Computed values

Formula & Symmetry & Theory & Result & experiment \\
\hline
BaAc2BeO5 & I4/mcm & DFT-PBEsol & mean atomic volume 14.7 Å³ per atom & - \\
RbNbB2O6 & Pmn21 & DFT-HSE06 & calculated band gap 4.84 eV & - \\
BaPtSb & P$\bar{6}$m2, hexagonal & anisotropic Eliashberg theory in PBEsol & T$_c$ (aniso. Eliashberg) 3.3 K & superconducting temperature 1.64 K (by heat capacity, on single crystals) \\
HoBO3 & No. 15 & DFT-r2SCAN & E$_{form}$ -3.41 eV/atom & - \\